Calculated properties

According to PBEsol, trigonal Hg$_{2}$MgTe$_{4}$Zn in P3m1, no. 156 (remark: without LO-TO splitting) has a maximum zone-center phonon frequency (no LO-TO splitting) of 260 cm-1. At the SevenNet-l3i5 (machine-learned potential) level, cubic AlF$_{6}$Sr in Fm$\bar{3}$m, no. 225 (remark: without LO-TO splitting) shows a maximum zone-center phonon frequency (no LO-TO splitting) of 576 cm-1. According to r²SCAN, triclinic AlCdGaNa$_{2}$Se$_{8}$Zn$_{3}$ in P1, no. 1 (remark: without LO-TO splitting) has a maximum zone-center phonon frequency (no LO-TO splitting) of 365 cm-1. According to PBEsol, cubic CuMg$_{2}$Ni in Fm$\bar{3}$m, no. 225 (remark: without LO-TO splitting) has a maximum zone-center phonon frequency (no LO-TO splitting) of 305 cm-1. According to SevenNet-0 (machine-learned potential), cubic BaGa$_{2}$ in Fd$\bar{3}$m, no. 227 (remark: without LO-TO splitting) has a maximum zone-center phonon frequency (no LO-TO splitting) of 79 cm-1. According to r²SCAN, In3GaP3Sb in R3m (+1.5% uniaxial strain along [1-100]) (remark: without LO-TO splitting) has a maximum zone-center phonon frequency (no LO-TO splitting) of 350 cm-1. According to PBEsol, tetragonal CuMgSi$_{2}$Sr in I$\bar{4}$m2, no. 119 (remark: without LO-TO splitting) has a maximum zone-center phonon frequency (no LO-TO splitting) of 399 cm-1. According to r²SCAN, cubic AuBiCa$_{2}$ in Fm$\bar{3}$m, no. 225 (remark: without LO-TO splitting) has a maximum zone-center phonon frequency (no LO-TO splitting) of 172 cm-1. At the r²SCAN level, trigonal Al$_{2}$PSb in P3m1, no. 156 (+2% (0001) biaxial strain) (remark: without LO-TO splitting) shows a maximum zone-center phonon frequency (no LO-TO splitting) of 410 cm-1. According to PBEsol, tetragonal Ag$_{2}$HfZr$_{3}$ in P4mm, no. 99 (remark: without LO-TO splitting) has a maximum zone-center phonon frequency (no LO-TO splitting) of 202 cm-1. At the N12 level, hexagonal LuNaO$_{2}$ in P6$_{3}$/mmc, no. 194 (at p = 2 GPa) (remark: without LO-TO splitting) shows a maximum zone-center phonon frequency (no LO-TO splitting) of 520 cm-1. At the PBEsol level, GaAl2Bi3 in Imm2 (remark: without LO-TO splitting) shows a maximum zone-center phonon frequency (no LO-TO splitting) of 279 cm-1. At the PBEsol level, orthorhombic Cu$_{2}$MoTi in Imm2, no. 44 (remark: without LO-TO splitting) shows a maximum zone-center phonon frequency (no LO-TO splitting) of 243 cm-1. At the PBEsol level, orthorhombic Cd$_{2}$Hg$_{3}$S$_{3}$Se$_{2}$ in Imm2, no. 44 (under biaxial strain of +2.4% in the (001) plane, other dimensions fixed) (remark: without LO-TO splitting) shows a maximum zone-center phonon frequency (no LO-TO splitting) of 244 cm-1. According to HISS, tetragonal AlFeLa$_{2}$O$_{6}$ in I4/m, no. 87 (remark: not the ground state; without LO-TO splitting) has a maximum zone-center phonon frequency (no LO-TO splitting) of 780 cm-1. According to PBEsol, rhombohedral KLuS$_{2}$ in R$\bar{3}$m, no. 166 (keeping the KInS$_{2}$ lattice) (remark: without LO-TO splitting) has a maximum zone-center phonon frequency (no LO-TO splitting) of 287 cm-1. As measured, unstrained KLuS2 (R-3m) has a highest zone-centre phonon of 287 cm⁻¹ (single crystal, 300 K, Raman).